omega-Mo by PET-OMat-S (machine-learned potential) → average volume per atom 16 Å3/atom; vs experiment: Mo (Im-3m): volume 15.58 Å³/atom (diffraction)
Cl4Na2Ni (I4_1/amd), spins alternating (001) planes by DFT-PBE (remark: doubtful) → average DOS within approximately ±0.4 eV of the Fermi level 0.504 states/eV per atom